{"formula": "Ag₃AlGa₂S₆ (silver aluminum gallium sulfide)", "sg": "P31c, #159", "xc": "PBEsol", "Poisson's ratio (Hill)": 0.347, "polycrystalline P-wave velocity [km/s]": 4.878, "transverse sound velocity vt of the polycrystalline aggregate [km/s]": 2.359, "θD^el [K]": 300.2}
{"formula": "cubic Li₂S", "xc": "PBEsol+D3(BJ)", "Poisson's ratio (Hill)": 0.199, "polycrystalline P-wave velocity [km/s]": 7.368, "transverse sound velocity vt of the polycrystalline aggregate [km/s]": 4.516, "θD^el [K]": 608.0}
{"formula": "Cs2NaAsF6", "sg": "Fm-3m", "xc": "vdW-DF3-opt1", "Poisson's ratio (Hill)": 0.272, "polycrystalline P-wave velocity [km/s]": 3.966, "transverse sound velocity vt of the polycrystalline aggregate [km/s]": 2.221, "θD^el [K]": 285.3}
{"formula": "L12 ZrAl3", "sg": "Pm-3m", "xc": "r2SCAN", "Poisson's ratio (Hill)": 0.227, "polycrystalline P-wave velocity [km/s]": 7.088, "transverse sound velocity vt of the polycrystalline aggregate [km/s]": 4.215, "θD^el [K]": 540.2, "lab value": "ZrAl3 (I4/mmm): Poisson's ratio = 0.19 (single crystal), Debye temperature = 575 K (from elastic constants, from measured room-temperature elastic constants)"}
{"formula": "ZrCu4Zn", "sg": "F-43m", "xc": "HSE12", "Poisson's ratio (Hill)": 0.296, "polycrystalline P-wave velocity [km/s]": 5.069, "transverse sound velocity vt of the polycrystalline aggregate [km/s]": 2.728, "θD^el [K]": 377.1}
{"formula": "Cs₂RbCrF₆ (cesium rubidium chromium fluoride)", "sg": "Fm3̄m, #225", "xc": "LDA+U", "Poisson's ratio (Hill)": 0.326, "polycrystalline P-wave velocity [km/s]": 3.917, "transverse sound velocity vt of the polycrystalline aggregate [km/s]": 1.990, "θD^el [K]": 254.4}
{"formula": "L12 AuCu₃", "sg": "Pm3̄m, #221", "xc": "PBEsol", "Poisson's ratio (Hill)": 0.353, "polycrystalline P-wave velocity [km/s]": 4.411, "transverse sound velocity vt of the polycrystalline aggregate [km/s]": 2.101, "θD^el [K]": 299.4, "lab value": "Debye temperature = 285 K (calorimetric, ordered)"}
{"formula": "YMo₄Cu₃O₁₂ (yttrium molybdenum copper oxide)", "sg": "Im3̄, #204", "xc": "r2SCAN", "Poisson's ratio (Hill)": 0.357, "polycrystalline P-wave velocity [km/s]": 6.968, "transverse sound velocity vt of the polycrystalline aggregate [km/s]": 3.289, "θD^el [K]": 500.2}
{"formula": "BaCuZn₃ intermetallic", "sg": "Pm3̄m, #221", "case": "in the BaPtZn₃ lattice", "xc": "r2SCAN", "Poisson's ratio (Hill)": 0.252, "polycrystalline P-wave velocity [km/s]": 3.406, "transverse sound velocity vt of the polycrystalline aggregate [km/s]": 1.961, "θD^el [K]": 226.7}
{"formula": "Hf₃TaC₄ (hafnium tantalum carbide)", "sg": "Pm3̄m, #221", "xc": "r2SCAN", "Poisson's ratio (Hill)": 0.194, "polycrystalline P-wave velocity [km/s]": 6.524, "transverse sound velocity vt of the polycrystalline aggregate [km/s]": 4.019, "θD^el [K]": 576.0}
{"formula": "BaAlO₃ (barium aluminum oxide)", "sg": "Pm3̄m, #221", "xc": "r2SCAN", "Poisson's ratio (Hill)": 0.315, "polycrystalline P-wave velocity [km/s]": 6.402, "transverse sound velocity vt of the polycrystalline aggregate [km/s]": 3.325, "θD^el [K]": 484.7}
{"formula": "C14H10Bi4", "sg": "P-1", "xc": "rVV10", "Poisson's ratio (Hill)": 0.303}
{"formula": "CoNiAgCu", "sg": "Pmm2", "xc": "PBEsol", "Poisson's ratio (Hill)": 0.350, "polycrystalline P-wave velocity [km/s]": 5.057, "transverse sound velocity vt of the polycrystalline aggregate [km/s]": 2.428, "θD^el [K]": 352.0}
{"formula": "Hf3Sn", "sg": "Pm-3n", "xc": "PBEsol", "Poisson's ratio (Hill)": 0.336, "polycrystalline P-wave velocity [km/s]": 3.693, "transverse sound velocity vt of the polycrystalline aggregate [km/s]": 1.835, "θD^el [K]": 222.2}
{"formula": "pyrite-type P₂Pt", "sg": "Pa3̄, #205", "xc": "r2SCAN", "Poisson's ratio (Hill)": 0.219, "polycrystalline P-wave velocity [km/s]": 6.378, "transverse sound velocity vt of the polycrystalline aggregate [km/s]": 3.827, "θD^el [K]": 504.3}
{"formula": "F₆GeSr", "sg": "Fm3̄m, #225", "xc": "r2SCAN", "Poisson's ratio (Hill)": 0.334}
{"formula": "YIn3N4", "sg": "Pm-3m", "case": "on the lattice of ScIn3N4", "xc": "r2SCAN", "Poisson's ratio (Hill)": 0.263, "polycrystalline P-wave velocity [km/s]": 7.055, "transverse sound velocity vt of the polycrystalline aggregate [km/s]": 4.001, "θD^el [K]": 572.1}
{"formula": "ScHfIn₄ intermetallic", "sg": "F4̄3m, #216", "xc": "PBEsol", "Poisson's ratio (Hill)": 0.282, "polycrystalline P-wave velocity [km/s]": 4.020, "transverse sound velocity vt of the polycrystalline aggregate [km/s]": 2.214, "θD^el [K]": 262.2}
{"formula": "Nb7Ge", "sg": "Pm-3", "xc": "HSE06", "Poisson's ratio (Hill)": 0.317, "polycrystalline P-wave velocity [km/s]": 5.794, "transverse sound velocity vt of the polycrystalline aggregate [km/s]": 3.001, "θD^el [K]": 384.8}
{"formula": "Cs₂LaRuO₆ (cesium lanthanum ruthenium oxide)", "sg": "Fm3̄m, #225", "xc": "PBEsol", "Poisson's ratio (Hill)": 0.305, "polycrystalline P-wave velocity [km/s]": 5.349, "transverse sound velocity vt of the polycrystalline aggregate [km/s]": 2.832, "θD^el [K]": 374.8}
{"formula": "Zr₇AlN₂ (zirconium aluminum nitride)", "sg": "Fm3̄m, #225", "xc": "PBEsol", "Poisson's ratio (Hill)": 0.307, "polycrystalline P-wave velocity [km/s]": 6.066, "transverse sound velocity vt of the polycrystalline aggregate [km/s]": 3.202, "θD^el [K]": 407.1}
{"formula": "VSn intermetallic", "sg": "P2₁3, #198", "case": "in the VGe lattice", "xc": "r2SCAN", "Poisson's ratio (Hill)": 0.386, "polycrystalline P-wave velocity [km/s]": 6.560, "transverse sound velocity vt of the polycrystalline aggregate [km/s]": 2.825, "θD^el [K]": 392.4}
{"formula": "TaRu₄Au intermetallic", "sg": "F4̄3m, #216", "case": "in the TaFe₄Au lattice", "xc": "r2SCAN", "Poisson's ratio (Hill)": 0.377, "polycrystalline P-wave velocity [km/s]": 6.264, "transverse sound velocity vt of the polycrystalline aggregate [km/s]": 2.782, "θD^el [K]": 393.1}
{"formula": "Rb₃CoH₆ (rubidium cobalt hydride)", "sg": "Fm3̄m, #225", "xc": "r2SCAN", "Poisson's ratio (Hill)": 0.242, "polycrystalline P-wave velocity [km/s]": 3.716, "transverse sound velocity vt of the polycrystalline aggregate [km/s]": 2.169, "θD^el [K]": 288.2}
{"formula": "Ti₂FeGa intermetallic", "sg": "F4̄3m, #216", "case": "in the Mn₂FeGa lattice", "xc": "PBEsol", "Poisson's ratio (Hill)": 0.400, "polycrystalline P-wave velocity [km/s]": 7.003, "transverse sound velocity vt of the polycrystalline aggregate [km/s]": 2.861, "θD^el [K]": 428.3}
{"formula": "Ba₂AlSnP (barium aluminum tin phosphide)", "sg": "P2₁/m, #11", "xc": "SG4", "Poisson's ratio (Hill)": 0.240, "polycrystalline P-wave velocity [km/s]": 3.055, "transverse sound velocity vt of the polycrystalline aggregate [km/s]": 1.787, "θD^el [K]": 183.2}
{"formula": "TiNi₂ intermetallic", "sg": "Fd3̄m, #227", "xc": "PBEsol", "Poisson's ratio (Hill)": 0.293, "polycrystalline P-wave velocity [km/s]": 6.617, "transverse sound velocity vt of the polycrystalline aggregate [km/s]": 3.580, "θD^el [K]": 518.5}
{"formula": "Rb₂NbCl₆ (rubidium niobium chloride)", "sg": "Fm3̄m, #225", "case": "in the Rb₂NbBr₆ lattice", "xc": "AM05", "Poisson's ratio (Hill)": 0.212, "polycrystalline P-wave velocity [km/s]": 1.690, "transverse sound velocity vt of the polycrystalline aggregate [km/s]": 1.022, "θD^el [K]": 104.2}
{"formula": "BC₄LiN₄", "sg": "P4̄3m, #215", "xc": "PBEsol", "Poisson's ratio (Hill)": 0.411, "polycrystalline P-wave velocity [km/s]": 5.459, "transverse sound velocity vt of the polycrystalline aggregate [km/s]": 2.120, "θD^el [K]": 280.4}
{"formula": "W₃Pt intermetallic", "sg": "Pm3̄n, #223", "case": "in the Nb₃Pt lattice", "xc": "PBEsol", "Poisson's ratio (Hill)": 0.336, "polycrystalline P-wave velocity [km/s]": 4.208, "transverse sound velocity vt of the polycrystalline aggregate [km/s]": 2.090, "θD^el [K]": 272.4}
{"formula": "MgCu2-type Al₂La", "xc": "LDA", "Poisson's ratio (Hill)": 0.242, "polycrystalline P-wave velocity [km/s]": 5.234, "transverse sound velocity vt of the polycrystalline aggregate [km/s]": 3.054, "θD^el [K]": 363.7, "lab value": "Debye temperature = 352 K (calorimetric, low-temperature heat capacity)"}
{"formula": "Sr₂AuSb (strontium gold antimonide)", "sg": "Fm3̄m, #225", "xc": "r2SCAN", "Poisson's ratio (Hill)": 0.253, "polycrystalline P-wave velocity [km/s]": 3.313, "transverse sound velocity vt of the polycrystalline aggregate [km/s]": 1.905, "θD^el [K]": 201.1}